Simulation summary

Within r²SCAN, Al5PBi2Sb2 (R3m) is found to have a unit cell dimension a of 4.320 Å, a c-axis lattice parameter of 53.02 Å, a density ρ of 4.810 g/cm^3, a ⟨d$_{NN}$⟩ of 2.600 Å, a shortest Bi–neighbor distance in the first coordination shell of 2.690 Å and a longest Bi bond length in the first coordination shell of 2.739 Å.
Within r²SCAN, Al1 Ga1 Nb1 Ti1 (Pmmm, no. 47) (biaxial ε$_∥$ = -2%, (100) plane) is found to have a unit cell dimension a of 4.011 Å, a b-axis length of 3.924 Å, a c-axis lattice parameter of 4.006 Å, a density ρ of 6.255 g/cm^3, a ⟨d$_{NN}$⟩ of 2.804 Å and a shortest Al–neighbor distance in the first coordination shell of 2.804 Å.
Cu1 Fe1 N1 (P4/nmm, no. 129) (12 GPa) was studied in r²SCAN, where its unit cell dimension a equals 2.785 Å, its c-axis lattice parameter equals 7.474 Å, its density ρ equals 7.642 g/cm^3 and its ⟨d$_{NN}$⟩ equals 1.950 Å.
Within r²SCAN, ordered Sc$_{0.25}$In$_{0.5}$Al$_{0.25}$N (R$\bar{3}$m, no. 166) (4 GPa) is found to have a unit cell dimension a of 3.154 Å, a c-axis lattice parameter of 30.85 Å, a density ρ of 6.701 g/cm^3, a ⟨d$_{NN}$⟩ of 2.197 Å, a shortest In–neighbor distance in the first coordination shell of 2.282 Å and a longest In bond length in the first coordination shell of 2.306 Å.
Within r²SCAN, Ca1 Ga1 Ge1 Rh3 (P$\bar{6}$m2, no. 187) is found to have a unit cell dimension a of 5.649 Å, a c-axis lattice parameter of 3.708 Å, a density ρ of 7.957 g/cm^3 and a ⟨d$_{NN}$⟩ of 2.598 Å.
Within r²SCAN, Al6 As1 P3 Sb2 (P3m1, no. 156) is found to have a unit cell dimension a of 4.045 Å, a c-axis lattice parameter of 20.06 Å, a density ρ of 3.349 g/cm^3, a ⟨d$_{NN}$⟩ of 2.449 Å, a shortest Sb–neighbor distance in the first coordination shell of 2.571 Å and a longest Sb bond length in the first coordination shell of 2.664 Å.
Within HSE06, ordered PbSe$_{0.5}$S$_{0.25}$Te$_{0.25}$ (Cm, no. 8) is found to have a unit cell dimension a of 14.56 Å, a b-axis length of 4.386 Å, a c-axis lattice parameter of 7.593 Å, a density ρ of 7.969 g/cm^3, a ⟨d$_{NN}$⟩ of 3.048 Å and a β angle of the conventional unit cell of 99.94 degrees.
Within r²SCAN, zinc-blende GaN (F-43m) (-1.5% uniaxial strain along [111]) is found to have a unit cell dimension a of 4.492 Å, a density ρ of 6.136 g/cm^3, a ⟨d$_{NN}$⟩ of 1.936 Å, a shortest Ga–neighbor distance in the first coordination shell of 1.936 Å, a longest Ga bond length in the first coordination shell of 1.948 Å and a mean ε$_{trans}$ of 0.275 %. Measurements on unstrained GaN (3C, F-43m) find a = 4.52 Å (298 K). Measurements on unstrained GaN (zincblende, F-43m) find a density of 6.095 g/cm³.
NiAs-type ScTe (P6$_3$/mmc, no. 194) was studied in r²SCAN, where its unit cell dimension a equals 4.137 Å, its c-axis lattice parameter equals 6.923 Å, its density ρ equals 5.585 g/cm^3, its ⟨d$_{NN}$⟩ equals 2.950 Å, its shortest Sc–neighbor distance in the first coordination shell equals 2.950 Å and its longest Sc bond length in the first coordination shell equals 2.950 Å. When it is measured, a = 4.12, c = 6.748 Å (NiAs type, 298 K) and the density is 5.65 g/cm³ (hexagonal, 298 K).
Within HSE06, Ga1 In4 N6 Sc1 (C2/m, no. 12) is found to have a unit cell dimension a of 16.69 Å, a b-axis length of 3.215 Å, a c-axis lattice parameter of 5.583 Å, a density ρ of 7.726 g/cm^3, a ⟨d$_{NN}$⟩ of 2.241 Å and a β angle of the conventional unit cell of 109.2 degrees.
Within HSE06, ordered In$_{0.8}$Al$_{0.2}$P (I$\bar{4}$m2, no. 119) is found to have a unit cell dimension a of 4.110 Å, a c-axis lattice parameter of 29.07 Å, a density ρ of 4.337 g/cm^3 and a ⟨d$_{NN}$⟩ of 2.503 Å.
Within HSE06, Cs2GeP2 (Ibam) (-3.6% biaxial strain in the (100) plane) is found to have a unit cell dimension a of 7.838 Å, a b-axis length of 13.83 Å, a c-axis lattice parameter of 6.171 Å, a density ρ of 3.976 g/cm^3, a ⟨d$_{NN}$⟩ of 2.791 Å and a shortest Ge–neighbor distance in the first coordination shell of 2.339 Å.
Within r²SCAN, Mo1 Nb1 P4 Ta2 (Pmm2, no. 25) is found to have a unit cell dimension a of 3.271 Å, a b-axis length of 6.611 Å, a c-axis lattice parameter of 5.731 Å, a density ρ of 9.038 g/cm^3 and a ⟨d$_{NN}$⟩ of 2.504 Å.
Within r²SCAN, Au1 Nb1 Ta2 (P4/mmm, no. 123) is found to have a unit cell dimension a of 3.373 Å, a c-axis lattice parameter of 6.241 Å, a density ρ of 15.24 g/cm^3, a ⟨d$_{NN}$⟩ of 2.833 Å and an average distance between Ta and its 14 nearest neighbours of 3.038 Å.
Within r²SCAN, Cr1 Ta5 (C2/m, no. 12) (+1% [001] uniaxial strain) is found to have a unit cell dimension a of 10.27 Å, a b-axis length of 3.187 Å, a c-axis lattice parameter of 6.593 Å, a density ρ of 15.53 g/cm^3, a ⟨d$_{NN}$⟩ of 2.727 Å and a shortest Ta–neighbor distance in the first coordination shell of 2.689 Å.
HfSeH2 (Pmn21) (-1% uniaxial strain along [100]) was studied in r²SCAN, where its unit cell dimension a equals 3.451 Å, its b-axis length equals 5.003 Å, its c-axis lattice parameter equals 5.509 Å, its density ρ equals 9.059 g/cm^3, its ⟨d$_{NN}$⟩ equals 2.132 Å and its shortest H–neighbor distance in the first coordination shell equals 1.995 Å.
In1 Sb1 was studied in r²SCAN, where its unit cell dimension a equals 6.556 Å, its density ρ equals 5.577 g/cm^3, its ⟨d$_{NN}$⟩ equals 2.839 Å, its shortest In–neighbor distance in the first coordination shell equals 2.839 Å and its longest In bond length in the first coordination shell equals 2.839 Å. In experiments on it, a = 6.48 Å (cubic) and the density is 5.78 g/cm³ (300 K).
Within r²SCAN+rVV10, MoO$_3$-II (P2$_1$/m, no. 11) (-0.75% [001] uniaxial strain) is found to have a unit cell dimension a of 3.909 Å, a b-axis length of 3.680 Å, a c-axis lattice parameter of 7.023 Å, a density ρ of 4.867 g/cm^3, a ⟨d$_{NN}$⟩ of 1.755 Å and a shortest O–neighbor distance in the first coordination shell of 1.670 Å. Experiment gives MoO3 (P21/m) a = 3.954, b = 3.687, c = 7.095 Å (on the paper's own axes). Experiment gives unstrained MoO3 (molybdite, Pnma) a density of 4.71 g/cm³ (299 K, X-ray density).
Mg2 Pd2 Sc1 (C2/m, no. 12) (-0.8% [001] uniaxial strain) was studied in PBEsol, where its unit cell dimension a equals 7.818 Å, its b-axis length equals 4.570 Å, its c-axis lattice parameter equals 5.440 Å, its density ρ equals 5.901 g/cm^3, its ⟨d$_{NN}$⟩ equals 2.733 Å and its shortest Mg–neighbor distance in the first coordination shell equals 2.718 Å.
Within r²SCAN+D3(BJ), Cr1 Ir1 Te1 (Cmcm, no. 63) is found to have a unit cell dimension a of 3.765 Å, a b-axis length of 16.52 Å, a c-axis lattice parameter of 3.841 Å, a density ρ of 10.34 g/cm^3, a ⟨d$_{NN}$⟩ of 2.483 Å and a shortest Te–neighbor distance in the first coordination shell of 2.632 Å.
Within r²SCAN, Ga1 Li1 S1 Se1 (I2$_1$2$_1$2$_1$, no. 24) (biaxial ε$_∥$ = -0.75%, (001) plane) is found to have a unit cell dimension a of 5.614 Å, a b-axis length of 5.744 Å, a c-axis lattice parameter of 10.64 Å, a density ρ of 3.633 g/cm^3, a ⟨d$_{NN}$⟩ of 2.356 Å and a longest S bond length in the first coordination shell of 2.436 Å.
Cu3TaS2Te2 (Cmm2) (+1.5% uniaxial strain along [010]) was studied in r²SCAN, where its unit cell dimension a equals 7.953 Å, its b-axis length equals 8.422 Å, its c-axis lattice parameter equals 5.677 Å, its density ρ equals 6.033 g/cm^3, its ⟨d$_{NN}$⟩ equals 2.396 Å and its shortest S–neighbor distance in the first coordination shell equals 2.305 Å.
HgZn3SeTe3 (R3m) (at 2 GPa) was studied in r²SCAN, where its unit cell dimension a equals 4.263 Å, its c-axis lattice parameter equals 42.14 Å, its density ρ equals 6.449 g/cm^3, its ⟨d$_{NN}$⟩ equals 2.574 Å, its shortest Zn–neighbor distance in the first coordination shell equals 2.429 Å and its longest Zn bond length in the first coordination shell equals 2.616 Å.
Within r²SCAN, Mg5 O6 Zn1 (P4/mmm, no. 123) (6 GPa) is found to have a unit cell dimension a of 2.946 Å, a c-axis lattice parameter of 12.49 Å, a density ρ of 4.333 g/cm^3, a ⟨d$_{NN}$⟩ of 2.072 Å, a shortest Zn–neighbor distance in the first coordination shell of 2.083 Å and a longest Zn bond length in the first coordination shell of 2.118 Å.
Within r²SCAN, Al1 As1 Ga2 Sb2 (Imm2, no. 44) is found to have a unit cell dimension a of 4.235 Å, a b-axis length of 4.242 Å, a c-axis lattice parameter of 17.93 Å, a density ρ of 4.998 g/cm^3, a ⟨d$_{NN}$⟩ of 2.572 Å and an average distance between Al and its 4 nearest neighbours of 2.576 Å.
Within r²SCAN, ordered GaAs$_{0.2}$Sb$_{0.8}$ (Imm2, no. 44) is found to have a unit cell dimension a of 4.278 Å, a b-axis length of 21.36 Å, a c-axis lattice parameter of 6.027 Å, a density ρ of 5.490 g/cm^3 and a ⟨d$_{NN}$⟩ of 2.578 Å.
CoCu5 (C2/m) was studied in r²SCAN, where its unit cell dimension a equals 4.400 Å, its b-axis length equals 7.570 Å, its c-axis lattice parameter equals 4.407 Å, its density ρ equals 9.058 g/cm^3, its ⟨d$_{NN}$⟩ equals 2.522 Å and its average distance between Co and its 12 nearest neighbours equals 2.535 Å.
Mn1 O1 (Cmc2$_1$, no. 36) was studied in PBEsol, where its unit cell dimension a equals 3.305 Å, its b-axis length equals 5.301 Å, its c-axis lattice parameter equals 5.464 Å, its density ρ equals 4.921 g/cm^3 and its ⟨d$_{NN}$⟩ equals 1.975 Å. Measurements on Mn1 O1 (manganosite, Fm-3m) find a density of 5.4 g/cm³.
Within r²SCAN, Mg2 S1 Se4 Te1 Zn4 (P1, no. 1) is found to have a unit cell dimension a of 6.670 Å, a b-axis length of 7.089 Å, a c-axis lattice parameter of 7.104 Å, a density ρ of 4.478 g/cm^3, a ⟨d$_{NN}$⟩ of 2.445 Å and an average distance between Mg and its 4 nearest neighbours of 2.573 Å.
K2 S1 Sb1 Sc1 Te3 (Pm, no. 6) (+2.4% [001] uniaxial strain) was studied in r²SCAN, where its unit cell dimension a equals 7.541 Å, its b-axis length equals 4.225 Å, its c-axis lattice parameter equals 8.524 Å, its density ρ equals 4.217 g/cm^3, its ⟨d$_{NN}$⟩ equals 2.966 Å and its shortest Sb–neighbor distance in the first coordination shell equals 2.899 Å.
Within r²SCAN, Ca1 N4 Si2 Zn1 (I$\bar{4}$, no. 82) is found to have a unit cell dimension a of 4.859 Å, a c-axis lattice parameter of 7.618 Å, a density ρ of 4.019 g/cm^3 and a ⟨d$_{NN}$⟩ of 1.865 Å.
Al1 C1 Nb1 (P4/nmm, no. 129) was studied in r²SCAN, where its unit cell dimension a equals 3.163 Å, its c-axis lattice parameter equals 7.856 Å, its density ρ equals 5.573 g/cm^3 and its ⟨d$_{NN}$⟩ equals 2.065 Å.